When Cs2MgMnAg2S4 (C222, no. 21) is calculated with r2SCAN, the cell volume per atom is 27.2 A^3/atom. We ran HSE06 on MgHgCd2Te4 (R3m, no. 160) and found that its CBM effective mass is 0.09 m₀. We ran HLE17 on cubic CsFeO2 (remark: not the ground state) and found that its max. atomic spin moment m_s is 3.962 μB. As measured, CsFeO2 (Pbca) has an ordered moment of 3.9 μB (for Fe, neutron powder diffraction). We ran r2SCAN on TaW2 (P63/mmc, no. 194) and found that its density ρ is 17.53 g/cc, its ⟨d_NN⟩ is 2.744 Å, its unit cell dimension a is 5.282 Å, its c lattice constant is 8.603 Å and its average W-site bond length (6 nearest neighbors) is 2.649 Å. We ran GLLB-SC on C10H15N3O8 (P1, no. 1) and found that its computed bandgap is 6.59 eV. When NbW4V5 (P4/mmm, no. 123) is calculated with PET-OMat-S (machine-learned potential), the incompressibility is 217 GPa. When C8H9NOTe (P-1, no. 2) (pressurized to 1.5 GPa) is calculated with rVV10, the unit cell dimension a is 5.637 Å, the b lattice parameter is 8.531 Å, the c lattice constant is 9.107 Å, the density ρ is 2.207 g/cc, the ⟨d_NN⟩ is 1.175 Å and the mean first-shell distance at the Te site is 2.090 Å. We ran HSE12 on Ta2MnFeIr2Al2 (P-4m2, no. 115) and found that its cell volume per atom is 14.1 A^3/atom. We ran HSEsol on Nb2MoGe2 (P4/mbm, no. 127) and found that its cell volume per atom is 15.7 A^3/atom. We ran optPBE-vdW on Ag3VO4 (silver orthovanadate) (P-43m, no. 215) and found that its cell volume per atom is 15.9 A^3/atom. Measurements on Ag3VO4 (C2/c) find a volume of 14.58 Å³/atom (100 K, diffraction). When Hg2SnSTeSe (Cmcm, no. 63) is calculated with PET-OMat-S (machine-learned potential), the lowest optical-branch frequency at the BZ center (negative for an imaginary mode) is -87.21 1/cm. When Ti2TaC (P63/mmc, no. 194) is calculated with HSE03, the cell volume per atom is 14.2 A^3/atom.